beta-quartz silicon dioxide by MACE-MPA-0 (machine-learned potential) → mean atomic volume 14 Å^3/atom; vs experimental value: volume 13.23 Å³/atom (diffraction)
Ga6In2Se5Te3 in No. 156 by PBE+D3(BJ) → theoretical Eg (direct) 0.326 eV